Simulation summary

Experiment gives InCuTe2 (I-42d) a band gap of 1.06 eV. When chalcopyrite InCuTe2 is calculated with PBEsol+D3, the calculated min. direct gap is 0.176 eV.

When Al2La2O2Se3S (space group Pmc21, orthorhombic) is calculated with HISS, the calculated min. direct gap is 2.893 eV, the harmonic average of the effective mass of holes over crystal directions is 0.490 m0, the Hill-averaged shear modulus GH is 44.16 GPa, the Hill-averaged Young's modulus is 112.4 GPa, the Poisson's ratio νH in the Hill approximation is 0.273 and the polycrystalline longitudinal elastic wave velocity vl is 5.105 km s⁻¹.

We ran HSE06 hybrid DFT on Zn2SrO3 (space group Immm, orthorhombic) (-4.5% biaxial strain in the (001) plane, other dimensions held) and found that its calculated min. direct gap is 4.011 eV.

We ran r2SCAN meta-GGA on Al2NP (space group Pmc21, orthorhombic) (-1% biaxial strain in the (010) plane) and found that its calculated min. direct gap is 1.100 eV.

When LuHTeSe (space group Pm, monoclinic) is calculated with r2SCAN meta-GGA, the calculated min. direct gap is 1.646 eV.

When GaHgI4 (space group P-1, triclinic) is calculated with RS-DDH, the calculated min. direct gap is 3.254 eV.

We ran DSH on AgAlO2 (space group P63/mmc) and found that its calculated min. direct gap is 4.776 eV.

Measurements on unstrained PtS (P42/mmc) find an optical gap of 0.8 eV (298 K). When PtS (space group P42/m, tetragonal) (+1.5% biaxial strain in the (001) plane) is calculated with GGA-PBEsol, the calculated min. direct gap is 0.219 eV.

We ran GGA-PBEsol on SrMg2Bi2 (space group P-3m1) and found that its calculated min. direct gap is 0.508 eV.

When SnZr2S2Se4 (space group P3m1, trigonal) (+2.4% uniaxial strain along [11-20]) is calculated with r2SCAN+D3(BJ), the calculated min. direct gap is 1.051 eV.

When BiSrAsO6 (space group P312, trigonal) (-1.2% biaxial strain in the (0001) plane) is calculated with DSH, the calculated min. direct gap is 5.234 eV.

We ran HSEsol on ScCuBaSe3 (space group P21/m, monoclinic) and found that its calculated min. direct gap is 1.155 eV.

We ran OFR2 on Zn4CdS2Te3 (space group R3m, rhombohedral) (+1.6% biaxial strain in the (10-10) plane) and found that its calculated min. direct gap is 0.411 eV.

When In8P7As (space group R3m, rhombohedral) is calculated with HSE06 hybrid DFT, the calculated min. direct gap is 1.077 eV.

We ran r2SCAN+D3(BJ) on Ag2InBS4 (space group I-4) (+1% biaxial strain in the (001) plane) and found that its calculated min. direct gap is 1.778 eV.

We ran B1WC on AlGaInN3 (space group P3m1, trigonal) and found that its calculated min. direct gap is 1.899 eV.

When Hg3ZnS4 (space group R3m, rhombohedral) is calculated with HSE06 hybrid DFT, the calculated min. direct gap is 0.820 eV.

When Al2WO6 (space group P-31m) (-3.6% biaxial strain in the (0001) plane) is calculated with DFT-LDA, the calculated min. direct gap is 2.857 eV.

When BiLuO4 (space group P2/c, monoclinic) is calculated with HSE06 hybrid DFT, the calculated min. direct gap is 2.079 eV and the harmonic average of the effective mass of holes over crystal directions is 1.973 m0.

When Cd3HgS2Te2 (space group P3m1, trigonal) is calculated with HSE06 hybrid DFT, the calculated min. direct gap is 0.515 eV.

We ran r2SCANh on SiBr3 (space group R-3, rhombohedral) (at 1 GPa) and found that its calculated min. direct gap is 5.408 eV.

As measured, unstrained BaSiN2 (Cmce) has a band gap of 4.1 eV (powder, diffuse reflectance). When BaSiN2 (space group I-42d) (+2.4% biaxial strain in the (110) plane) is calculated with RS-DDH, the calculated min. direct gap is 3.978 eV.

We ran vdW-DF2 on Zn2HgCdS4 (space group P-42m, tetragonal) and found that its calculated min. direct gap is 0.475 eV.

When Li2RbCsBrCl3 (space group Cm, monoclinic) is calculated with MS1, the calculated min. direct gap is 5.375 eV.